Simulation summary

Compound, Space group, System, Method, Result, experiment
Pb8Ti8O23, Pm, -, r2SCAN+U, magnetic moment 0.00 μB per atom, -
CuMn2, Immm, -, r2SCAN, bulk modulus 99 GPa, -
Sr2SnC3, Pmmm, -, r2SCAN+rVV10, volume 20.6 Å³ per atom, -
Nb2CaS6, P1, -, r2SCAN, formation energy -1.27 eV per atom, -
MgZrO3, R-3, -, r2SCAN, density 4.68 g/cm³; cohesive energy 6.55 eV/atom, -
GaFe, Pnma, -, r2SCAN, density 8.00 g/cm³; energy above competing phases 82 meV/atom; cohesive energy 3.79 eV/atom; states at Fermi level 0.50 per eV per atom, -
ReTi2LaBaKO9, P3m1, -, r2SCAN+U, energy above competing phases 47 meV/atom, -
Th3As4, I-43d, -, r2SCAN+rVV10, density 9.47 g/cm³; energy above competing phases -120 meV/atom; cohesive energy 6.04 eV/atom, -
Sr2TeO5, C2/m, no spin, r2SCAN, theoretical least direct gap 2.91 eV, -
Cs3Cu5Mg3F24, Cm, -, r2SCAN+U, formation energy -2.48 eV per atom, -
ZnCuSrF7, P21/c, -, r2SCAN, density 4.62 g/cm³; cohesive energy 4.07 eV/atom, -
RuMnTc3V3(11-20) surface, R3m, -, r2SCAN+rVV10, surface energy 3.27 J/m², -
VInO4, P21/c, -, r2SCAN, volume 11.3 Å³ per atom, VInO4 (Cmcm): volume 13.53 Å³/atom (diffraction)
WMnSrO6, F-43m, -, r2SCAN+U, formation energy -2.34 eV per atom, -
Bi2MnHf6, P-62m, -, r2SCAN, density 13.08 g/cm³; cohesive energy 5.31 eV/atom; states at Fermi level 0.386 per eV per atom, -
Mn2Rh12P7, P-6, -, r2SCAN, density 8.92 g/cm³; energy above competing phases 75 meV/atom; cohesive energy 5.29 eV/atom; states at Fermi level 0.48 per eV per atom, -